First-principles data

- antifluorite Rb₂S (Fm-3m), +0.75% uniaxial strain along [001]: PW91 electron band mass 0.34 m_0
- 2H-SnS₂, -0.75% biaxial strain in the (0001) plane: PBE+D3(BJ) electron band mass 0.38 m_0
- tetragonal ZrHfB₂ (P4/mmm): MACE-MPA-0 (machine-learned potential) frequency of the lowest Γ-point optical mode (negative values denote imaginary frequencies) 114.8 1/cm
- rock-salt RbI (Fm-3m), at 2 GPa: hybrid DFT (HSE06) computed lowest direct band-gap energy E_dir 5.345 eV; vs measured: RbI (rocksalt, Fm-3m) at ambient pressure: band gap = 6.1 eV